Simulation summary

1. Sn4S2TeSe (space group Pm), -1.2% biaxial strain parallel to (001): rVV10 (remark: doubtful: the k-points may have missed a band edge, or a crossing of bands) electron effective mass 0.38 m₀
2. Co3Li3OF7 (space group Cm): r²SCAN largest local magnetic moment (spin contribution) 2.720 μB
3. NbAl3C4 (space group Cmmm): PET-OMat-S (machine-learned potential) volume per atom 10.2 A^3/atom
4. In8TeSSe6 (space group Cm), +1.6% biaxial strain in the (100) plane, other dimensions held: r²SCAN+D3(BJ) electron effective mass 0.11 m₀
5. B2NP (space group P-6m2): GFN1-xTB (tight binding) (remark: doubtful: it relaxed to a cell whose proportions differ from the given one's by over 8%) volume per atom 11.7 A^3/atom
6. copper scandium oxide (CuScO2) (space group P63/mmc), in the unit cell of CuGaO2: SCAN theoretical smallest valence-to-conduction band gap at the same k-point 2.331 eV [lab value: unstrained CuScO2 (3-layer polytype, R-3m): optical gap 3.88 eV (powder, UV-vis absorption spectra)]
7. PbZrBa2O6 (space group Fm-3m): HSE06@PBE theoretical smallest valence-to-conduction band gap at the same k-point 4.112 eV
8. FeTiSr2O6 (space group Fm-3m), in the unit cell of Sr2HfFeO6: AM05 density of states within about 0.2 eV of the Fermi energy 0.329 states/eV per atom, spin polarization ratio near the Fermi energy 2.77 %, largest local magnetic moment (spin contribution) 2.644 μB
9. Co7Fe (space group P4/mmm): GGA-PBE cell parameter a 2.497 Å, lattice parameter c 14.23 Å, ρ 8.771 g/cm^3, mean nearest-neighbour distance 2.480 Å
10. VTa2Si6 (space group C222), -3% biaxial strain parallel to (001): GGA-PBE maximum distance from Si to its first-shell neighbors 2.757 Å, out-of-plane strain normal to (001) 1.254 %
11. GaPbMn6C2 (space group P4/mmm): SevenNet-0 (machine-learned potential) softest optical mode frequency at q = 0 (negative if unstable) -38.59 1/cm
12. In5PAs2Sb2 (space group R3m): PBE+D3(BJ) volume per atom 30.8 A^3/atom